crystal  space group  method  result  measured
monoclinic BiPO4  P2_1/m  DD-r2SCANH with spin-orbit coupling  excess of the least direct gap over the band gap by DD-r2SCANH 0.13 eV  -
Si: silicon with 3 O and 1 H added, in charge state +1, structure 6707b1  -  Ours   (PBEsol)  energy from the start -0.05 eV  -
hexagonal MgAuIn  P-62m  DFT-r2SCAN  net magnetic moment 0.00 μB/atom  -
RbLiIn2O4  R3m  DFT-r2SCAN  volume 13.7 Å³/atom  -
NbRhSn  F-43m  DFT-r2SCAN  volume 19.5 Å³/atom  volume = 19.21 Å³/atom (diffraction)
MgZrN2  R-3m  DFT-r2SCAN  volume 11.4 Å³/atom  -
tetragonal CsRbGa2O4  I-4  DFT-r2SCAN  density 5.13 g/cm³; cohesive energy 4.30 eV/atom  -
trigonal ScGa5(BO3)6  P-3  DFT-r2SCAN  shear modulus 110 GPa; Young's modulus 281 GPa  -